Simulation summary

At the PBEsol level, YCuMnGe2 (I-4m2) shows a bulk modulus B0 of 109 GPa.

According to r²SCAN, Ta7Mo (P4/mmm, #123) has a volume of 17.7 Å^3/atom.

According to AM05, Heusler TiNi2In has a DOS within ~0.2 eV of EF of 0.880 states/eV per atom and an average band velocity magnitude at EF of 2.857 10⁵ m/s.

At the TM level, SrAg (Pm-3m, #221) (on the lattice of SrMg) shows a DOS within ~0.2 eV of EF of 0.919 states/eV per atom and an average band velocity magnitude at EF of 5.429 10⁵ m/s.

At the HSE06 level, Cd3Sn2Se2Te3 (R3m, #160) (on the lattice of Pb3Sn2Se2Te3) shows a theoretical Eg of 0.00 eV.

At the r²SCAN+SOC level, HfIn2Al (I-4m2) shows a DOS within ~0.2 eV of EF of 0.310 states/eV per atom and an average band velocity magnitude at EF of 7.151 10⁵ m/s.

Experimentally, unstrained InSe (P-6m2) has a highest zone-centre phonon of 226 cm⁻¹ (Raman scattering). At the PET-OMAD-S+D3(BJ) (machine-learned potential) level, epsilon-InSe (P-6m2) (+2.4% uniaxial strain along [0001]) (remark: without LO-TO splitting) shows a highest optical phonon frequency at Γ of 230 cm^-1.

According to HSE06, TiSiC2 (P-4m2, #115) (at 10 GPa) has a theoretical minimum vertical band gap of 1.525 eV.

At the PBEsol level, ordered AlP0.25As0.5Sb0.25 (R3m, #160) shows an elastic constant C13 of 36.91 GPa, an elastic constant C33 of 136.4 GPa, an elastic constant C44 of 32.20 GPa, a Poisson's ratio (Voigt–Reuss–Hill average) of 0.272, a calculated Vickers hardness (empirical relation) of 5.606 GPa and a vL (polycrystal) of 5.747 km/s.

At the PBEsol level, ordered Pb2CdS1.5Se1.5 (C2/m, #12) shows a lowest q = 0 optical phonon frequency ν_opt (minus sign if imaginary) of -34.64 cm^-1.

At the r²SCAN level, Mg5TiSn2 (C222, #21) shows a mass density of 3.980 g/cm³, an average distance from each atom to its closest neighbor of 3.048 Å, a lattice parameter a of 6.217 Å, a lattice parameter b of 8.863 Å, a c lattice constant of 6.160 Å and an average distance from the Sn site to its 12 nearest neighbors of 3.108 Å.

At the r²SCAN level, NbTiC2 (P4/mmm) shows a (ρλ)_ab of 9.766 10⁻¹⁶ Ω m² and a (ρλ)_c of 9.461 10⁻¹⁶ Ω m².